Simulation summary

1. ZrPtZn2 in F-43m: LDA density of states within about 0.2 eV of the Fermi level 0.417 states/eV per atom, mean Fermi velocity 3.536 10⁵ m/s
2. BaAsF in Cmcm, (001) face, 8.7 Å slab: r2SCAN+SOC (remark: doubtful: it includes the strain energy of another functional's geometry) surface energy 0.44 J/m²
3. MnPt2Ni9 in P-3m1: PBEsol formation energy -0.06 eV per atom
4. Sr4CaTe5 in I4/mmm: PBEsol theoretical band gap 1.52 eV
5. Nb3As2P in Imm2, neutral As_P, supercell size: 36 atoms: r²SCAN density of states within about 0.4 eV of the Fermi level 0.241 states/eV per atom
6. Y2Sc3AlN6 in Pm: HSE06 theoretical widest gap near the Fermi level 1.103 eV, theoretical gap between filled and empty levels 1.103 eV
7. SnSiGe2 in P1, neutral Si_Ge (site 6 of 8), 32-atom cell, μi = μi(pure element): HSE06 (remark: doubtful: it includes the strain energy of another functional's geometry) formation energy 0.10 eV
8. CaTlTeI, Br_I in a sheet, 1 out of 9: LDA (remark: doubtful) electron affinity 3.97 eV
9. α-NiMoO4 in C2/m, W substituting for Mo (site 1 of 2), 1 in 4: r²SCAN net spin moment of the cell 8 μB, largest spin moment on one atom 1.667 μB
10. K2NaCrH6 in Fm-3m, (110) face, 8.5 Å slab: GAM largest spin moment on one atom 3.136 μB
11. Au3Sn4 in C2/m, (100) surface, 11.3 Å film: vdW-DF3-opt2 (remark: doubtful: it includes the strain energy of another functional's geometry) surface energy 0.81 J/m²
12. TaW3Mo4 in Immm, (010) face, 8.9 Å slab: HISS density of states within about 0.2 eV of the Fermi level 0.544 states/eV per atom
13. IrPt2B2 in C2/m: SCAN+rVV10 theoretical band gap 0.00 eV
14. SrPb2Se3 in Immm: r²SCAN theoretical band gap 1.65 eV
15. CdZn3S2Se2 in P-4m2, neutral Cd interstitial, 32-atom cell, from the pure elements: HSE06 (remark: doubtful: it includes the strain energy of another functional's geometry) formation energy 3.85 eV
16. TiPdNiAl in F-43m, neutral Ti vacancy, 32-atom cell, from the pure elements: PET-OMat-S (machine-learned potential) formation energy 1.30 eV
17. MgPd2Zn5 in C2/m: PBEsol volume 14.8 Å³ per atom
18. NiSiO3 (nickel metasilicate) in C2/c: HSE06 theoretical band gap 4.74 eV
19. LaAuZn2 in Cmcm, (001) face, 10.1 Å slab: BEEF-vdW work function 4.05 eV
20. Cu2CdSnSSe3 in Cm, As substituting for Se (site 2 of 2), 1 in 12: r2SCAN+SOC (remark: doubtful: it includes the strain energy of another functional's geometry) substitution energy 1.13 eV
21. Ta5Sb4 in I4/m: r²SCAN density 12.17 g/cm³, mean distance to the nearest neighbour 2.810 Å, lattice constant a 10.32 Å, lattice constant c 3.568 Å, mean distance from Ta to its 12 nearest neighbours 3.055 Å; vs lab value: a = 10.248, c = 3.546 Å (Ti5Te4 type)
22. Zr2BiAs in P63/mmc, Pb_Bi, 1 out of 8: BEEF-vdW (remark: doubtful: it includes the strain energy of another functional's geometry) substitution energy 0.74 eV
23. BiGaTeO6 in P312, (11-20) face, 7.8 Å slab: HSE06 theoretical band gap 3.49 eV; vs lab value: bulk BiGaTeO6 (P312): band gap 3.49 eV (298 K, UV-vis diffuse reflectance)
24. Ti8C3N2 in C2/m, neutral Ti vacancy (next to 2 C and 1 N), 26-atom cell: HSE06 density of states within about 0.4 eV of the Fermi level 0.350 states/eV per atom
25. Fe2Co2Al in R-3m, (0001) face, 4.1 Å slab: r²SCAN work function 4.00 eV
26. Rb2KTeH in P4/mmm, As_Te, 1 out of 8: PBEsol net spin moment of the cell 1 μB, largest spin moment on one atom 0.748 μB
27. Ba2SiS4 (barium orthothiosilicate) in P21/m, neutral V_Ba (8-fold site), 28-atom cell, μi = μi(pure element): r²SCAN formation energy 7.96 eV
28. Li2RhO2F in P-3m1, neutral V_Rh, supercell size: 54 atoms: r²SCAN mean outward shift of the defect site's first shell of neighbours 0.148 Å, largest shift of a host atom 0.169 Å
29. LaRhPdP2 in P4/nmm: OFR2 (remark: doubtful: it includes the strain energy of another functional's geometry) formation energy -1.16 eV per atom
30. CsCr5Se8 in C2/m, neutral V_Se (site 4 of 4), 28-atom cell, μi = μi(pure element): r²SCAN formation energy 2.37 eV
31. HgC4N2H4Br2 in C2/m, neutral C_N, supercell size: 26 atoms: LDA net spin moment of the cell 0.942 μB, largest spin moment on one atom 0.207 μB
32. LaSc3Lu4S12 in Pm: PET-OMAD-S (machine-learned potential) bulk modulus 63 GPa